Computed values

Experiment gives unstrained TiSi2 (Fddd) a volume of 14.14 Å³/atom (diffraction). At the DFT (PBEsol) level, C54-titanium disilicide (uniaxially strained by -2% along [001]) shows a V/N of 13.7 A^3/atom.
Measurements on unstrained SiC (F-43m) find a volume of 10.35 Å³/atom (diffraction). At the PBE+D3(BJ) level, 3C-silicon carbide in F-43m (+0.75% equibiaxial strain in (110)) shows a V/N of 10.4 A^3/atom.
According to SevenNet-0 (machine-learned potential), Ti<sub>2</sub>HfBa<sub>3</sub>O<sub>9</sub> in Pmm2 (uniaxially strained by -0.8% along [010]) has a V/N of 13.9 A^3/atom.
According to DFT (PBE), Bi<sub>3</sub>AgNa<sub>2</sub>S<sub>6</sub> in C2/m (+0.5% equibiaxial strain in (001)) has a V/N of 23.9 A^3/atom.
Measurements on TaSiAs (P4/nmm) find a volume of 16.03 Å³/atom (diffraction). At the r2SCAN meta-GGA level, TaSiAs in P4/nmm shows a V/N of 16.1 A^3/atom.
At the DFT (PBEsol) level, Ta<sub>2</sub>LiNaSe<sub>6</sub> in Cmmm shows a V/N of 22.8 A^3/atom.
According to PBE+D3(BJ), Cu<sub>2</sub>MgSe<sub>2</sub> in P-4m2 (uniaxially strained by +0.5% along [100]) has a V/N of 19.4 A^3/atom.
At the Stillinger-Weber (force field) level, ZnHgCdTe<sub>3</sub> in P3m1 (uniaxially strained by +1.6% along [11-20]) shows a V/N of 32.0 A^3/atom.
According to DFT (PBE), VCoPt<sub>2</sub>Si<sub>4</sub> in Pm has a V/N of 14.2 A^3/atom.
At the PET-OMAD-S (machine-learned potential) level, HfTi3Si3Ge in Pm (+0.8% biaxial strain in the (010) plane) shows a V/N of 15.5 A^3/atom.
According to Stillinger-Weber (force field), ZnHgSSe in P3m1 (-4.5% equibiaxial strain in (0001)) has a V/N of 22.6 A^3/atom.
At the DFT (PBEsol) level, Zr<sub>2</sub>TaNbSi<sub>4</sub> in Pmmm shows a V/N of 16.5 A^3/atom.